beta-Cr2N, +1.5% biaxial strain in the (0001) plane by PET-OMAD-S (machine-learned potential) => volume 9.4 Å³/atom [experiment: unstrained Cr2N (P-31m): volume = 9.97 Å³/atom (diffraction)]
TiSi2O6 (space group C222, #21), +1.5% biaxial strain in the (001) plane by DFT-HSE06 => computed band gap 5.92 eV
NiPdCu2In2 (space group P-6m2, #187) by DFT-PBE => formation energy -0.10 eV/atom
Sr2SnTiO6 (space group P4/mmm, #123), at 3 GPa by DFT-PBEsol => volume 12.4 Å³/atom
Li2VNbO6 (space group R-3, #148) by HSEsol => computed smallest direct gap 2.468 eV
Sr2MgWO6 (space group I4/m), -1.2% biaxial strain in the (001) plane by DFT-PBE => energy relative to the unstrained cell 2.826 meV/atom, mean in-plane stress, positive in tension -2.777 GPa
Ge4SSe3 (space group Pm, #6) by GLLB-SC => electron effective mass 0.26 m_e
PbSnS2 (space group R-3m), on the lattice of PbZnS2 by DFT-PBE => computed band gap 0.00 eV [experiment: unstrained PbSnS2 (Pnma): optical gap = 1.05 eV]